Calculated properties

Calculations on HgCoC₄N₄Se₄ (I4̄) with r²SCAN (remark: doubtful: it relaxed to a cell whose proportions differ from the given one's by over 8%) yield a magnetic moment of 0.2 μB per atom. Calculations on BaCu₂O₂ (I4₁/amd) with GGA-PBEsol yield a volume of 16 Å³ per atom. When it is measured, the volume is 16.48 Å³/atom (diffraction).